DFT results

Q: What does DFT-LDA give for β-nickel monoaluminide (+2% uniaxial strain parallel to [110])?
A: The density of states within about 0.2 eV of the Fermi level is 0.400 states/eV per atom, the mean Fermi velocity is 7.214 10⁵ m/s, the energy relative to the unstrained cell is 3.881 meV/atom and the uniaxial stress, positive in tension is 5.231 GPa.

Q: What does HSE give for Mg₃Y₂Hf [P4/mmm]?
A: The density of states within about 0.2 eV of the Fermi level is 0.528 states/eV per atom.

Q: What does HSE give for RhNiCuSi [F4̄3m]?
A: The formation energy is -0.49 eV/atom.

Q: What does DFT-LDA give for Mn2RhB2 [Cmmm] (remark: doubtful: it includes the strain energy of another functional's geometry)?
A: The formation energy is -0.21 eV/atom.

Q: What does BEEF-vdW give for AgAl₃ [Pmmm] (remark: doubtful)?
A: The mean Fermi velocity is 11.38 10⁵ m/s.

Q: What does GGA-PBEsol give for FeIr3 [P4/mmm] (+3.6% biaxial strain in the (110) plane)?
A: The magnetic moment is 0.00 μB/atom.

Task: estimate the r²SCAN result for ordered Zn₀.₅Cd₀.₅Al₀.₅Ga₁.₅O₄ [P1̄].
Answer: formation energy -2.04 eV/atom

Q: What does r2SCAN+rVV10 give for Sb₃GaN₂As₂ [Amm2] (remark: doubtful: it includes the strain energy of another functional's geometry)?
A: The formation energy is 0.33 eV/atom.

Q: What does mBEEF give for NaH₂SI [Pmma]?
A: The volume is 24.9 Å³/atom.

Task: estimate the BEEF-vdW result for 1T-NbSe2 [P-3m1] (at 8 GPa).
Answer: density of states within about 0.2 eV of the Fermi level 0.524 states/eV per atom and mean Fermi velocity 5.390 10⁵ m/s

Task: estimate the GGA-PBEsol result for RbZnBiF6 [P312].
Answer: formation energy -2.45 eV/atom

Task: estimate the DD-PBE0 result for fergusonite lanthanum niobate ((001) biaxial strain, ε∥ = +2.4%, ε⊥ = 0).
Answer: calculated smallest direct gap 6.135 eV
As measured, LaNbO4 (C2/c) has an optical gap of 4.35 eV (from a fit that allows for excitons, at an unstated temperature, by diffuse reflectance, on a powder).

Q: What does r²SCAN give for La3ZnAl3Si2 [P-62m]?
A: The resistivity at 300 K is 96.2 μΩ cm.

Task: estimate the DFT-LDA result for CuTl₃As₂Se₂ [P4̄m2] (keeping the CuIn₃As₂Se₂ lattice).
Answer: calculated band gap 0.00 eV

Task: estimate the GGA-PBEsol result for Sc6Ru2Li3Ag [I4mm].
Answer: density of states within about 0.4 eV of the Fermi level 0.859 states/eV per atom, shear modulus (Hill average) 29.49 GPa, Young's modulus (Hill average) 74.20 GPa, highest zone-centre vibration of the computed cell 375.8 cm⁻¹, energy of mixing from Sc3RuAg2 and Sc3RuLi2 in the P4/mmm structure -18.28 meV/atom and Poisson's ratio (Hill average) 0.258

Q: What does HSE give for LaNi2B2C [I4/mmm] (on the lattice of LaIr2B2C)?
A: The density of states within about 0.2 eV of the Fermi level is 0.316 states/eV per atom.

Q: What does DFT-LDA give for CoAl₂ [Fm3̄m]?
A: The elastic constant C44 is 50.47 GPa, the Poisson's ratio (Hill average) is 0.316, the longitudinal speed of sound in a polycrystal is 6.808 km/s, the transverse speed of sound in a polycrystal is 3.533 km/s and the elastic Debye temperature is 486.1 K.

Q: What does r2SCAN+D3(BJ) give for HfTaSeTe₃ [P1]?
A: The calculated band gap is 0.00 eV.

Q: What does r²SCAN give for InGeTe₂ [R3̄m] (ε_biax = +1.5% in the (0001) plane)?
A: The resistivity times mean free path, ρλ (in the basal plane) is 17.22 10⁻¹⁶ Ω m², the resistivity times mean free path, ρλ (along c) is 14.49 10⁻¹⁶ Ω m², the energy relative to the unstrained cell is 2.726 meV/atom and the mean in-plane stress, positive in tension is 0.978 GPa.

Task: estimate the HSE result for TiMoAgAl [Pmmm] (remark: doubtful: it includes the strain energy of another functional's geometry).
Answer: formation energy -0.13 eV/atom

Task: estimate the SevenNet-0 (machine-learned potential) result for ScBiAs₂O₈ [Pnc2].
Answer: volume 12.4 Å³/atom

Q: What does HSE give for CoMn₈ [I4/mmm] (keeping the CoNi₈ lattice)?
A: The calculated band gap is 0.00 eV.

Task: estimate the PBEsol+D3(BJ) result for RbIF₆ [R3̄] (remark: doubtful: it includes the strain energy of another functional's geometry).
Answer: formation energy -2.09 eV/atom

Task: estimate the DFT-LDA result for VMo [Pm-3m] (remark: without LO-TO splitting).
Answer: highest zone-center phonon 305 cm-1

Task: estimate the GGA-PBEsol result for Fe₅As [Cmmm] (remark: without LO-TO splitting).
Answer: highest zone-center phonon 317 cm-1

Task: estimate the r²SCAN result for ordered ZnSe₀.₅S₀.₂₅Te₀.₂₅ [Cm].
Answer: mean electronic relative permittivity 6.489 and long-wavelength refractive index (mean over directions) 2.547

Q: What does mBEEF give for Ta₃Ru [P4/mmm]?
A: The density of states within about 0.4 eV of the Fermi level is 0.520 states/eV per atom.

Q: What does PET-OMat-S (machine-learned potential) give for In2PSb [C2/m]?
A: The bulk modulus is 50 GPa.

Task: estimate the r²SCAN result for La₂PdZnAs₂O₂ [P4̄m2] (ε_biax = +0.8% in the (110) plane).
Answer: lattice constant a 4.111 Å, lattice constant c 8.982 Å, density 6.910 g/cm³, mean distance to the nearest neighbour 2.465 Å, shortest distance from As to its first shell of neighbours 2.543 Å and longest distance from As to its first shell of neighbours 2.543 Å

Task: estimate the r²SCAN result for Zn₂Al₂O₅ [Ima2].
Answer: electron effective mass 0.33 m_e

Q: What does N12 give for KTl₂TaSe₄ [I4̄2m]?
A: The static dielectric constant is 16.4.

Q: What does r²SCAN give for Ag₂SI₄ [I4/m]?
A: The volume is 34.8 Å³/atom.